## ZrOS (P213)
r2SCAN with independent particles and r2SCAN's gap, at long wavelengths results
long-wavelength birefringence in the independent-particle approximation: 0.000
zero-frequency IPA refractive index n(0): 2.68

## AgZr2(PO4)3 (R-3c)
r2SCAN+rVV10 results
formation energy from the elements: -2.77 eV per atom

## KSc2F7 (potassium scandium fluoride) (#65)
DFT-HSE06 results
remark: without LO-TO splitting
highest Γ-point phonon frequency: 533 1/cm

## NaICl4 (P4/mcc)
DFT-r2SCAN results
remark: without LO-TO splitting
highest Γ-point phonon frequency: 271 1/cm

## K3Cl2F5 (#164)
DFT-r2SCAN results
ion-clamped dielectric constant (r²SCAN): 1.99

## Sr2CuO2Cl2 (I4/mmm), element: O, hole: whole
DFT-r2SCAN results
energy of the first peak relative to the first inflection point: 0.6 eV

## Zr3TiPb2C2 (P3m1)
DFT-r2SCAN results
cell volume per atom: 17.9 Å³ per atom

## NbCo2P3 (niobium cobalt phosphide) (#187)
DFT-r2SCAN results
ρ: 6.41 g/cm³
energy of cohesion: 5.00 eV per atom
electronic DOS g(EF): 0.568 per eV per atom

## Rb2Na2BaP2 (rubidium sodium barium phosphide) (#11)
DFT-HSE06 results
calculated min. direct gap: 1.47 eV

## Mg2PdSi (magnesium palladium silicide) (#216)
DFT-r2SCAN results
cell volume per atom: 15.8 Å³ per atom

## CuAuBe2 (Fm-3m)
DFT-r2SCAN results
formation energy from the elements: -0.13 eV per atom

## Mg2Pd5CdPb2 (P4mm)
DFT-r2SCAN results
net magnetic moment μ: 0.00 μB per atom

## HfTiN (Cmmm)
DFT-r2SCAN results
formation energy from the elements: -1.39 eV per atom

## KSrNi2N2 (potassium strontium nickel nitride) (#47)
r2SCAN+rVV10 results
formation energy from the elements: -0.38 eV per atom

## Li4TaAs3 (lithium tantalum arsenide) (#73)
DFT-r2SCAN results
formation energy from the elements: -0.67 eV per atom

## KI2O5F (Cm)
r2SCAN+rVV10 results
wavenumber of the lowest optical phonon at the Γ point: 44 1/cm
highest zone-centre phonon wavenumber with the longitudinal-optical (LO) correction: 871 1/cm
mean polar phonon frequency: 107 1/cm

## Cs2HgF4 (I4/mmm)
DFT-r2SCAN results
remark: without LO-TO splitting
highest Γ-point phonon frequency: 341 1/cm

## YNiH3 (yttrium nickel hydride) (#63)
DFT-r2SCAN results
largest atom-resolved magnetic moment: 0.66 μB
net magnetization: 0.21 T
magnitude of the spin polarisation P at the Fermi energy: 27 %
ferromagnetic stabilization energy relative to the lowest competing magnetic order: 7 meV per magnetic atom

## Rb2AuP (rubidium gold phosphide) (#63)
r2SCAN+rVV10 results
calculated Eg: 1.07 eV

## K3AgCl4 (R3m)
r2SCAN+rVV10 results
largest squared coupling factor of the longitudinal thickness mode: 5.5 %
d33,max: 9.1 pC/N
largest e33 over all crystal orientations: 0.31 C m⁻²
largest g33 over all crystal orientations: 204.6 mV m/N
hydrostatic piezoelectric coefficient dh: 17.4 pC/N
largest shear piezoelectric strain constant: 16.3 pC/N

## In(SH)S (P21/m)
DFT-r2SCAN results
cell volume per atom: 21.1 Å³ per atom

## BaCd2Sb2 (P-3m1)
DFT-r2SCAN results
net magnetic moment μ: 0.00 μB per atom

## rubidium indium molybdate (#147)
r2SCAN+rVV10 results
cell volume per atom: 17.2 Å³ per atom
expt.: RbInMo2O8 (P-3m1): volume 18.62 Å³/atom (diffraction)

## RbHTe (P4mm)
DFT-r2SCAN results
net magnetic moment μ: 0.00 μB per atom

## RaBaSn2O6 (radium barium tin oxide) (#123)
DFT-r2SCAN results
ρ: 8.06 g/cm³
decomposition energy ΔEd (compound minus competing phases): 0 meV/atom
energy of cohesion: 5.12 eV per atom

## HoNiSi3 (Cmmm)
DFT-r2SCAN results
r2SCAN resistivity of a square wire of width 8 nm at 300 K: 31.0 μΩ cm

## LiRuPdGe (lithium ruthenium palladium germanide) (#62)
r2SCAN, from the Fermi surface results
⟨ωp⟩: 4.59 eV

## TlCuS (thallium copper sulfide) (#129)
DFT-r2SCAN results
net magnetic moment μ: 0.00 μB per atom

## PdP4S3 (#217)
DFT-r2SCAN results
optical dielectric constant: 5.11

## KLa2CuTeS3 (#63)
DFT-r2SCAN results
cell volume per atom: 28.9 Å³ per atom

## Zn4TeCl6 (#216)
r2SCAN+rVV10 results
ρ: 2.86 g/cm³
energy of cohesion: 2.78 eV per atom

## Ba3In2P4 (C2/c)
r2SCAN+rVV10 results
calculated Eg: 1.47 eV